Calculated properties

| Formula | Symmetry | Case | Theory | Remark | Result | expt. |
|---|---|---|---|---|---|---|
| pyrochlore Y2Hf2O7 | Fd-3m | (111) surface | r2SCAN meta-GGA | - | surface energy σ 1.07 J m⁻² | - |
| zeta-V2O5 | - | - | HSE06 hybrid DFT | - | volume 12.6 Å³/atom | V2O5 (Pmmn): volume 12.80 Å³/atom (292 K, diffraction) |
| triclinic Mn40Fe15Be | P1, No. 1 | - | r2SCAN meta-GGA | - | net magnetization 0.00 Bohr magnetons per atom | - |
| Aurivillius-phase Bi2W2O9 | Pbcn, No. 60 | chlorine interstitial defect (Cl_{i}) | the study of a defect (r2SCAN, against HSE06's band edges) | - | energy of formation of the defect with the Fermi energy at the gap centre, in the growth limit that favours it 3.70 eV; chlorine interstitial defect formation energy relative to the pure element, with the Fermi level at midgap 2.50 eV | - |
| monoclinic Tl2TiO3 | P2_1/m, No. 11 | - | r2SCAN meta-GGA | - | volume 20.0 Å³/atom | - |
| rhombohedral Ca3Pd2 | R-3, No. 148 | - | r2SCAN meta-GGA | - | D_calc 4.28 g/cm^3; atomization energy per atom 3.51 eV per atom; DOS(EF) 0.373 per eV per atom | - |
| orthorhombic LaPa3N4 | Cmmm, No. 65 | - | r2SCAN meta-GGA | - | elastic shear modulus 94 GPa; elastic modulus (E) 243 GPa | - |
| tetragonal MnIr3PtGa3 | I4_1/amd, No. 141 | - | r2SCAN meta-GGA | the magnetic order is undecided | net magnetization 0.00 Bohr magnetons per atom | - |
| Cu16Si7As2Se23 | P1 | - | r2SCANh | - | volume 20.8 Å³/atom | - |
| CaCu5-type ThFe5 | - | (0001) facet | r2SCAN meta-GGA | - | surface energy σ 2.04 J m⁻² | - |
| orthorhombic ordered K0.5Li0.5ScTe2 | Cmcm, No. 63 | - | r2SCAN+rVV10 | - | bulk modulus 39 GPa | - |
| orthorhombic Mo3GaSi5 | Fmm2, No. 42 | - | r2SCAN meta-GGA | - | D_calc 6.72 g/cm^3; signed distance to the hull of all other phases (positive above) 42 meV atom⁻¹; atomization energy per atom 5.16 eV per atom; DOS(EF) 0.36 per eV per atom | - |
| La16Al7N12 | P-3m1 | - | DFT-LDA | - | E_f -1.15 eV per atom | - |
| Zr3Sb | P42/n | (101) surface | r2SCAN meta-GGA | - | surface energy σ 1.51 J m⁻² | - |
| hexagonal Be3TaN3 | P6_3/mmc, No. 194 | - | r2SCAN meta-GGA | - | E_f -1.10 eV per atom | - |
| trigonal ordered In0.5Al1.5Te3 | P3_1, No. 144 | - | G0W0@r2SCAN (with r2SCAN's spin-orbit coupling added) | - | computed minimum direct band gap (G0W0+SOC) 2.03 eV; computed Eg,dir − Eg (G0W0+SOC) 0.00 eV | - |
| hexagonal Mg2Mo3O8 | P6_3mc, No. 186 | (10-12) facet | r2SCAN+U | may be polar | surface energy σ 1.51 J m⁻² | - |
| trigonal Fe2VAl | P-3m1, No. 164 | - | r2SCAN meta-GGA | - | elastic shear modulus 161 GPa; elastic modulus (E) 394 GPa | - |
| cubic MgHfIr2 | Fm-3m, No. 225 | neutral magnesium-site vacancy (V_{Mg}) | r2SCAN meta-GGA | - | total magnetic moment difference (cell with one vacancy minus perfect cell) 0.00 μB | - |
| trigonal K2Sn(AsO4)2 | P-3, No. 147 | neutral oxygen-site vacancy (V_{O}) | r2SCAN meta-GGA | - | total magnetic moment difference (cell with one vacancy minus perfect cell) 0.00 μB | - |
| rhombohedral AlVO3 | R-3, No. 148 | - | r2SCAN meta-GGA | - | E_f -2.95 eV per atom | - |
| triclinic MnZn5Sn5SiSb3As9 | P1, No. 1 | - | r2SCAN+rVV10 | the magnetic order is undecided | site magnetic moment (max.) 4.15 μB; μ0M 0.09 T; energy of the lowest non-ferromagnetic order relative to the ferromagnetic state -8 meV per magnetic atom | - |
| orthorhombic InBrF2 | Imma, No. 74 | - | r2SCAN+rVV10 | - | net magnetization 0.00 Bohr magnetons per atom | - |
| monoclinic ordered Lu6Zr5Ge0.5Si0.5O21 | Cm, No. 8 | - | r2SCAN meta-GGA | - | volume 15.3 Å³/atom | - |